Simulation summary

Formula & Symmetry & Case & experiment & Functional & Remark & Result \\
\hline
15R-zinc sulfide & R3m, no. 160 & (11$\bar{2}$0) surface plane, d$_{slab}$ = 3.8 Å & - & PET-MAD-S 1.6 (machine-learned potential) & - & surface formation energy 0.44 J/m² \\
HgZn$_2$S$_3$ & Imm2, no. 44 & (100) surface plane, d$_{slab}$ = 5.8 Å & - & EV93 & - & ionization energy 5.54 eV \\
orthorhombic zinc silicon nitride & - & Sb substitutional on Si (Sb$_{\mathrm{Si}}$), substitution level 1/8 & - & MACE-MPA-0 (machine-learned potential) & - & substitution energy 5.17 eV \\
MgSc3Zn & Cmcm & (010) surface, 9.5 Å film & - & HSE06 & - & DOS near E$_F$ (about ±0.2 eV) 0.814 states/eV per atom \\
IrNi$_5$ & Amm2, no. 38 & (010) surface plane, d$_{slab}$ = 3.8 Å & - & r2SCAN & - & net magnetic moment μ 0.92 μ_B/atom \\
LaAg & Pnma & - & - & rMS-RPBEl & doubtful: it includes the strain energy of another functional's geometry & ΔE$_f$ -0.30 eV per atom \\
BaY$_2$O$_4$ (barium yttrium oxide) & Cmcm, no. 63 & Sc substitutional on Ba (Sc$_{\mathrm{Ba}}$), substitution level 1/4 & - & r2SCAN & - & cell parameter a 3.401 angstrom; length of lattice vector b 11.12 angstrom; unit-cell parameter c 11.21 angstrom; mean dopant-site bond length (CN = 6) 2.399 angstrom; relative variation of the volume per atom -4.162 % \\
BeAs2 & C2/c & Sb substituting for As (site 2 of 5), 1 in 16 & - & r2SCAN & - & substitution energy 0.50 eV \\
Y$_3$SeS$_2$ & P$\bar{3}$m1, no. 164 & neutral Y vacancy defect (v$_{\mathrm{Y}}$) (next to 6 S), supercell of 24 atoms & - & MS-B86bl & - & DOS near E$_F$ (about ±0.4 eV) 0.399 states/eV per atom \\
BaCu$_2$GaS$_4$ & I$\bar{4}$2m, no. 121 & (100) surface plane, d$_{slab}$ = 12.7 Å & - & r2SCAN+D3(BJ)-ATM+SOC & - & work function Φ 5.27 eV \\
Al$_5$P$_2$Sb$_3$ & Imm2, no. 44 & (100) surface plane, d$_{slab}$ = 4.2 Å & - & LDA & doubtful: it includes the strain energy of another functional's geometry & surface formation energy 0.70 J/m² \\
rock-salt SnTe & Fm-3m & - & bulk modulus 37.8 GPa (isotropic average of measured elastic constants) & MACE-MPA-0 (machine-learned potential) & - & bulk elastic modulus 38 GPa \\
GaAl$_2$P$_2$Sb & Cm, no. 8 & (010) surface plane, d$_{slab}$ = 4.0 Å & - & HSE12s+SOC & - & calculated E$_g$ 2.49 eV \\
Rh$_3$CuZn$_2$ & Cmmm, no. 65 & (010) surface plane, d$_{slab}$ = 18.9 Å & - & HSE06 & - & DOS near E$_F$ (about ±0.2 eV) 0.492 states/eV per atom \\
Mg$_2$InAl$_3$O$_8$ & C2/m, no. 12 & Si substitutional on Al (Si$_{\mathrm{Al}}$) (4-fold site), substitution level 1/6 & - & r2SCAN & - & calculated max. energy gap near E$_F$ 3.739 eV; calculated highest occupied to lowest unoccupied eigenvalue gap 0.000 eV \\
tetragonal scheelite bismuth vanadate & - & As substitutional on Bi (As$_{\mathrm{Bi}}$), substitution level 1/4 & - & HSE06 & - & calculated max. energy gap near E$_F$ 3.577 eV; calculated highest occupied to lowest unoccupied eigenvalue gap 3.577 eV \\
FeB-type titanium monosilicide & - & (110) surface plane, d$_{slab}$ = 4.7 Å & - & HSE06 & - & work function Φ 4.46 eV \\
CoPt$_2$Ni$_9$ & P4/mmm, no. 123 & Ag substitutional on Pt (Ag$_{\mathrm{Pt}}$), substitution level 1/8 & - & PBEsol & - & DOS near E$_F$ (about ±0.4 eV) 1.415 states/eV per atom; spin polarization around the Fermi energy -58.48 %; cell spin magnetic moment 32.92 μ_B; largest atomic spin magnetic moment 1.859 μ_B \\
KGeH$_3$ (potassium germyl) & P2$_1$/m, no. 11 & - & - & HSE03 & - & calculated max. energy gap near E$_F$ 2.996 eV; calculated highest occupied to lowest unoccupied eigenvalue gap 2.996 eV \\
Ga$_8$P$_7$As & Fmm2, no. 42 & Cd substitutional on Ga (Cd$_{\mathrm{Ga}}$) (site 4 of 4), substitution level 1/24 & - & HSE06 & - & calculated max. energy gap near E$_F$ 2.056 eV; calculated highest occupied to lowest unoccupied eigenvalue gap 0.000 eV \\
Ba2Pt3 & Cmce & - & - & r2SCAN & - & cell parameter a 5.556 angstrom; length of lattice vector b 10.62 angstrom; unit-cell parameter c 8.553 angstrom; ρ 11.32 g/cm³; mean nearest-neighbour distance 2.920 angstrom; minimum nearest-neighbour distance 2.713 angstrom \\
Hf$_2$Zn$_2$Ga & Cmmm, no. 65 & (110) surface plane, d$_{slab}$ = 8.0 Å & - & r2SCAN+rVV10 & - & work function Φ 3.88 eV \\
Cs$_2$Rb$_2$AgAuP$_2$ & C2, no. 5 & - & - & PBEsol & - & bulk elastic modulus 21 GPa \\
Sn$_3$Ge$_3$STe$_5$ & P1, no. 1 & neutral S antisite on the Sn site (S$_{\mathrm{Sn}}$) (next to 2 S and 4 Te), supercell of 24 atoms & - & PBEsol & - & calculated highest occupied to lowest unoccupied eigenvalue gap 0.000 eV \\